| formula | symmetry | case | method | remark | result | measured |
|---|---|---|---|---|---|---|
| Ga₃NP₂ | P3m1 | - | PBEsol | - | cell volume per atom 17.1 Å^3/atom | - |
| CsCu₂Br₃ | Cmcm | on the lattice of CsCu2I3 | PBEsol | - | directionally averaged hole effective mass (harmonic mean) 2.047 m_e | - |
| CuGaW₂O₈ | C2/c | -1% biaxial strain in the (100) plane | r2SCAN | - | cell volume per atom 10.7 Å^3/atom | - |
| TaS₂ | - | two-dimensional crystal, +2% biaxial strain in its plane | PBE | without LO-TO splitting | maximum zone-center phonon frequency (no LO-TO splitting) 381 cm⁻¹ | - |
| Y₂CdSe₄ | Fd3̄m | - | RPBE | - | electron effective mass 0.17 m_e | - |
| TaSbO₅ | I4mm | - | PBE | doubtful | computed smallest direct gap 1.965 eV | - |
| Cd₂SbBr | P3m1 | - | PET-OMat-S (machine-learned potential) | - | C44 4.11 GPa; ν_VRH 0.406; longitudinal acoustic velocity (polycrystalline average) 2.278 km s⁻¹; S-wave velocity of the polycrystalline material 0.906 km s⁻¹; elastic Debye temperature θD 91.45 K | - |
| TiWMo₂Si₈ | I4̄m2 | - | PET-OMAD-S (machine-learned potential) | - | bulk modulus B0 185 GPa | - |
| ZrTiSi2 | Pmc21 | - | PBEsol | - | cell volume per atom 16.0 Å^3/atom | - |
| Ta₃Mo₄ | C2/m | - | PET-OMAD-S (machine-learned potential) | - | bulk modulus B0 227 GPa | - |
| ordered Sc₀.₇₅Al₀.₂₅N | P4̄3m | +1.5% uniaxial strain along [110], other dimensions held | r2SCAN | - | avg. NN distance rNN 2.011 angstrom; shortest Sc–neighbor distance in the first coordination shell 2.104 angstrom; longest Sc–X distance (X = first-shell neighbor) 2.120 angstrom | - |
| MoN | P6₃mc | - | SevenNet-l3i5 (machine-learned potential) | without LO-TO splitting | maximum zone-center phonon frequency (no LO-TO splitting) 644 cm⁻¹ | - |
| MgCdZn₂S₄ | P3m1 | +0.75% biaxial strain in the (0001) plane | PBEsol | - | computed band gap Eg 1.61 eV | - |
| Zr₂Ir | I4/mcm | +0.5% biaxial strain in the (001) plane | r2SCAN | - | computed band gap Eg 0.00 eV | unstrained Zr2Ir (I4/mcm): band gap 0 eV (a metal, no gap) |
| In2GaAlO6 | P-6m2 | - | PBE+D3 | - | electron effective mass 0.24 m_e | - |
| vacancy-ordered double perovskite K₂SnBr₆ | Fm3̄m | -1.6% biaxial strain in the (001) plane | SevenNet-0 (machine-learned potential) | - | E_strain 0.742 meV/atom; half-trace of the in-plane stress tensor (compression negative) -0.222 GPa | - |